Calculated properties

LaYAl2O6 (R32) by DFT (LDA) -> volume 10.2 Å³ per atom
Y3InP3N (P4/mmm, No. 123) by SevenNet-0 (machine-learned potential) -> volume 21.3 Å³ per atom
In2GaAs2Sb (P3m1, No. 156), neutral As monovacancy (VAs) (next to 1 Ga and 3 In), cell size N_atoms = 24 by DFT-PBEsol -> density of states within about 0.4 eV of the Fermi level 0.193 states/eV per atom
ordered CdS0.6Se0.2Te0.2 (11-20) (R3m, No. 160), 6.4 Å thick layer by PBE+D3(BJ) -> electron affinity 3.86 eV
CrSiTe3 (R-3), sheet, 2 layers by r²SCAN+rVV10 -> cleavage energy 0.29 J/m²
ordered In0.4Ga0.2Al0.4P (11-20) (R3m, No. 160), 4.0 Å thick layer by LAK (remark: doubtful: it includes the strain energy of another functional's geometry) -> surface energy 0.66 J/m²
trigonal Te (10-11), 16.0 Å thick layer by DFT-PBEsol -> surface energy 0.29 J/m²
ordered W0.5Mo0.5Ge0.5Si1.5 (P4mm, No. 99) by MACE-MPA-0 (machine-learned potential) -> formation energy -0.33 eV per atom
TaMoSe4, neutral Se monovacancy (VSe) (next to 2 Mo and 1 Ta) in a sheet, 36-atom supercell, referenced to the pure elements by PET-MAD-S 1.6 (machine-learned potential) -> formation energy 3.13 eV
w-BN (11-20), 12.7 Å thick layer by TPSS -> calculated smallest direct gap 4.433 eV [observed: BN (hexagonal (h-BN), P63/mmc): smallest direct gap = 6.45 eV (film, doped, 300 K, photocurrent excitation spectroscopy)]
C49-TiSi2 (001), 7.1 Å thick layer by DFT-PBEsol -> density of states within about 0.2 eV of the Fermi level 0.453 states/eV per atom
ordered Si2.5Ge0.5N4 (I-4, No. 82) by PET-OMat-S+D3(BJ) (machine-learned potential) -> transverse speed of sound in a polycrystal 6.127 km/s, elastic Debye temperature 944.0 K